| Compound | Symmetry | System | Method | Remark | Highest Γ-point phonon frequency [1/cm] | observed |
|---|---|---|---|---|---|---|
| orthorhombic NaLaZr₂O₆ | Amm2 | - | MACE-MPA-0 (machine-learned potential) | without LO-TO splitting | 775 | - |
| Ga₂TeSe | - | ultrathin sheet, uniaxial strain of +1.5% parallel to the shortest primitive vector | PBE | without LO-TO splitting | 282 | - |
| monoclinic Sn₂Se₃S | Cm | - | SevenNet-l3i5+D3(BJ) (machine-learned potential) | without LO-TO splitting | 278 | - |
| orthorhombic GeSi₃ | Pmc2₁ | - | PBEsol | without LO-TO splitting | 487 | Si0.75Ge0.25 (diamond-type random alloy, Fd-3m): highest zone-centre phonon = 502 cm⁻¹ (film, 300 K, Raman scattering) |
| tetragonal LaBiAl₂O₆ | I4̄2m | - | SevenNet-0 (machine-learned potential) | without LO-TO splitting | 721 | - |
| Cs2LiGaCl6 | P4/mmm | - | SevenNet-l3i5 (machine-learned potential) | without LO-TO splitting | 367 | - |
| hcp Li | - | - | RPBE | without LO-TO splitting | 315 | - |
| orthorhombic Pb₃C₂Ge | Imm2 | - | PBE+D3 | without LO-TO splitting | 456 | - |
| hexagonal BaTiO₃ | - | - | rigid-ion Morse (force field) | without LO-TO splitting | 821 | BaTiO3 (P4mm): highest zone-centre phonon = 515 cm⁻¹ (single crystal, Raman) |
| Na2Mg5Sn3 | I4/mmm | - | PET-OMAD-S (machine-learned potential) | without LO-TO splitting | 260 | - |
| Al4PAs3 | Amm2 | - | GFN1-xTB (tight binding) | without LO-TO splitting | 393 | - |
| tetragonal ZrTiO₄ | I4̄m2 | - | PBEsol | without LO-TO splitting | 656 | ZrTiO4 (zirconium titanate, Zr/Ti disordered, Pbcn): highest zone-centre phonon = 790 cm⁻¹ (powder, Raman spectroscopy) |
| hexagonal Ta₂WN₃ | P6̄2m | - | PET-OMAD-S (machine-learned potential) | without LO-TO splitting | 702 | - |
| monoclinic In₄Ga₂Sb₃As₃ | Cm | - | PET-OMAD-S (machine-learned potential) | without LO-TO splitting | 220 | - |
| tetragonal Pb₃In₂O₆ | I4/mmm | - | PBEsol | without LO-TO splitting | 581 | - |
| tetragonal YTaO₄ | I4̄m2 | - | PBEsol | without LO-TO splitting | 708 | YTaO4 (C2/c): highest zone-centre phonon = 825 cm⁻¹ (powder, Raman at room temperature) |
| Mg2Sn | Fm-3m | on the lattice of Mg2Pb | PBE | without LO-TO splitting | 194 | unstrained Mg2Sn (antifluorite, Fm-3m): highest zone-centre phonon = 221 cm⁻¹ (ceramic, 300 K, Raman spectroscopy) |
| trigonal GeSSe | P3m1 | - | PBE+D3(BJ) | without LO-TO splitting | 351 | - |
| tetragonal HfZrPt₆B | P4mm | - | SevenNet-0 (machine-learned potential) | without LO-TO splitting | 612 | - |
| hexagonal TiCu | P6̄m2 | - | LDA | without LO-TO splitting | 262 | - |
| Ge3Si3N8 | P-6 | +0.5% uniaxial strain along [0001] | PBEsol | without LO-TO splitting | 974 | - |
| MgGeN2 | R3m | -0.75% biaxial strain in the (0001) plane | PET-OMat-S (machine-learned potential) | without LO-TO splitting | 791 | - |
| MoTe2 | Pnnm | - | PBEsol | without LO-TO splitting | 234 | MoTe2 (P63/mmc): highest zone-centre phonon = 290 cm⁻¹ (micro-Raman) |
| cubic Fe₃Al | Fm3̄m | - | MACE-MPA-0 (machine-learned potential) | without LO-TO splitting | 330 | - |